Q: What does DFT (LDA) give for Sc2Ga2SbN5 in I-4m2, No. 119 (remark: doubtful: it includes the strain energy of another functional's geometry)?
A: The ΔEf is -0.86 eV/atom.

Task: estimate the DFT (LDA) result for ReSeTe in R3m, No. 160.
Answer: ΔEf 0.05 eV/atom

Task: estimate the DFT (r2SCAN) result for Ge3SnTi2O9 in P4/mmm, No. 123 (remark: doubtful: it includes the strain energy of another functional's geometry).
Answer: ΔEf -1.79 eV/atom

Q: What does DFT-PBEsol give for Nb4NiSi in P4/mcc, No. 124?
A: The ΔEf is -0.40 eV/atom.

Task: estimate the DFT (LDA) result for Ta3WO8 in P2/m, No. 10.
Answer: ΔEf -2.86 eV/atom

Task: estimate the PET-OMat-S (machine-learned potential) result for Li2IBr in P4/mmm.
Answer: ΔEf -1.45 eV/atom

Q: What does PW91 give for ZrWN2 in P-3m1, No. 164 (remark: doubtful: it includes the strain energy of another functional's geometry)?
A: The ΔEf is -1.01 eV/atom.

Q: What does DFT-PBEsol give for triiron tetraselenide (Fe3Se4) in C2/m, No. 12?
A: The ΔEf is -0.30 eV/atom.
In the lab, it shows a formation enthalpy of -235 kJ/mol (powder, 298.15 K, assessed thermochemical data).